Formula; Symmetry; System; measured; Method; Volume per atom [Å3/atom]
CoCeGeH; P4/nmm; -; volume 15.78 Å³/atom (diffraction); r2SCAN meta-GGA; 14.6
rutile-type cobalt fluoride; -; -; volume 11.68 Å³/atom (diffraction); DFT (PBEsol); 11.3
PbInTi4; Amm2; 1:1 superlattice; -; PET-OMat-S (machine-learned potential); 19.0
PdNiB; P4/nbm; 2:2 superlattice; -; MACE-MPA-0 (machine-learned potential); 10.5
TlCaSeBr; R3m; -; -; r²SCAN+rVV10; 31.0
Rb2Sn2AsBi; P3m1; -; -; DFT (PBEsol); 36.3
Al2SeSBr2; Pm; -; -; r²SCAN+D3(BJ); 26.0
PdNb; P4/nmm; -; -; r2SCAN meta-GGA; 16.5
1T-niobium disulfide; -; -; -; HSE06+D3(BJ); 17.7
Rh2MnLa2; Immm; -; -; DFT (PBEsol); 21.0
ordered Fe3Si0.5Ge0.5; Pm-3; 1:1 superlattice; -; PET-OMat-S (machine-learned potential); 11.7
NbGaSrBaO6; R-3m; 2:2 superlattice; -; HSE06 hybrid DFT; 12.6
Al2IrLu; Cmcm; -; -; DFT (PBEsol); 17.9
niobium diselenide (NbSe2); R-3m; -; NbSe2 (P-6m2): volume 21.56 Å³/atom (diffraction); r²SCAN+D3(BJ); 22.3
PbSnAuSr; C2/m; 2:2 superlattice; -; N12; 28.7
Ir2TaYSb2; Pmn21; -; -; r2SCAN meta-GGA; 21.5